{"compound": "orthorhombic Cs2Ag2SnTe4", "space_group": "C222, No. 21", "method": "DFT-HSE06", "calculated E_g [eV]": 1.08}
{"compound": "double perovskite Ba2LuSbO6", "method": "DFT-HSE06", "calculated E_g [eV]": 5.41}
{"compound": "rhombohedral La2Hg3O6", "space_group": "R-3c, No. 167", "method": "DFT-HSE06", "calculated E_g [eV]": 3.97}
{"compound": "ZrSn2O6", "space_group": "P-31m", "method": "G0W0 with spin-orbit coupling", "calculated E_g [eV]": 5.40}
{"compound": "trigonal CaSiTeO6", "space_group": "P312, No. 149", "method": "DFT-HSE06", "calculated E_g [eV]": 5.47}
{"compound": "alpha-sodium metavanadate", "method": "GW (G₀W₀@r2SCAN)", "calculated E_g [eV]": 5.88, "lab value": "band gap 3.1 eV (powder, 295 K, diffuse reflectance)"}
{"compound": "monoclinic Cu2CdSnTeSe3", "space_group": "Cm, No. 8", "method": "DFT-HSE06", "calculated E_g [eV]": 0.58}
{"compound": "tetragonal AgPN2", "space_group": "I-42d, No. 122", "method": "DFT-HSE06", "calculated E_g [eV]": 3.38}
{"compound": "monoclinic TiSi29N40", "space_group": "Pm, No. 6", "method": "DFT-HSE06", "calculated E_g [eV]": 4.01}
{"compound": "cubic ruthenium diselenide", "method": "evGW0", "calculated E_g [eV]": 0.50, "lab value": "optical gap 1.0 eV (pyrite, polycrystal)"}
{"compound": "SrPb3S4", "space_group": "Pm-3m", "method": "G0W0 with spin-orbit coupling", "calculated E_g [eV]": 0.63}
{"compound": "Mg3WO6", "space_group": "R-3", "method": "DFT-HSE06", "calculated E_g [eV]": 4.83}
{"compound": "filled skutterudite CeOs4Sb12", "system": "no spin", "method": "DFT-r2SCAN", "calculated E_g [eV]": 0.00, "lab value": "CeOs4Sb12 (filled skutterudite, Im-3): optical gap 0.03 eV (optical)"}
{"compound": "CuBC4N4", "space_group": "P-43m", "method": "DD-r2SCANH with spin-orbit coupling", "calculated E_g [eV]": 6.30}
{"compound": "trigonal Sc4V2O9", "space_group": "P-3c1, No. 165", "method": "DFT-HSE06", "calculated E_g [eV]": 2.56}
{"compound": "Zn2ScSbO6", "space_group": "R3", "method": "DFT-HSE06", "calculated E_g [eV]": 4.14}
{"compound": "tetragonal thallium indium diselenide", "method": "an optimally tuned hybrid with spin-orbit coupling", "calculated E_g [eV]": 1.06, "lab value": "band gap 1.22 eV (single crystal, 300 K, indirect)"}
{"compound": "tetragonal ordered Ba0.5Ca0.5ZrO3", "space_group": "I4mm, No. 107", "method": "DFT-HSE06", "calculated E_g [eV]": 4.87}
{"compound": "hexagonal SrThP2", "space_group": "P6_3/mmc, No. 194", "method": "DFT-HSE06", "calculated E_g [eV]": 0.86}
{"compound": "Cd4OS3", "space_group": "Pmn21", "method": "DD-r2SCANH with spin-orbit coupling", "calculated E_g [eV]": 2.29}
{"compound": "orthorhombic Bi3NbO7", "space_group": "C222_1, No. 20", "method": "DFT-r2SCAN", "calculated E_g [eV]": 2.34}
{"compound": "tetradymite Bi2Te2S", "method": "DFT-HSE06", "calculated E_g [eV]": 0.60, "lab value": "band gap 0.22 eV (polycrystal, from the Seebeck coefficient against temperature)"}
{"compound": "Tl3AsO4", "space_group": "P63", "method": "DFT-HSE06", "calculated E_g [eV]": 3.38}
{"compound": "Ra5Nb5O17", "space_group": "Immm", "method": "DFT-r2SCAN", "calculated E_g [eV]": 0.00}
{"compound": "tetragonal Zn2GeTe4", "space_group": "I-42m, No. 121", "method": "HSE06+D3", "calculated E_g [eV]": 1.06}
{"compound": "rhombohedral Tl2ZrI6", "space_group": "R-3, No. 148", "method": "DFT-HSE06", "calculated E_g [eV]": 2.51}
{"compound": "monoclinic ordered BeTe0.6Se0.4", "space_group": "C2, No. 5", "method": "DFT-HSE06", "calculated E_g [eV]": 2.83}
{"compound": "tetragonal K2NiO2", "space_group": "I4/mmm, No. 139", "method": "r2SCAN+U", "calculated E_g [eV]": 2.63}
{"compound": "monoclinic Ca7MgSc16Se32", "space_group": "C2/m, No. 12", "system": "no spin", "method": "HSEsol", "calculated E_g [eV]": 1.44}
{"compound": "tetragonal AgCd2GaTe4", "space_group": "I-42m, No. 121", "method": "DFT-HSE06", "calculated E_g [eV]": 1.39}
{"compound": "tetragonal cadmium iodide", "space_group": "I-42d, No. 122", "method": "DFT-HSE06", "calculated E_g [eV]": 3.35, "lab value": "CdI2 (phase not stated): band gap 3.5 eV"}
{"compound": "trigonal Sc15RhC8", "space_group": "P3m1, No. 156", "method": "DFT-r2SCAN", "calculated E_g [eV]": 0.00}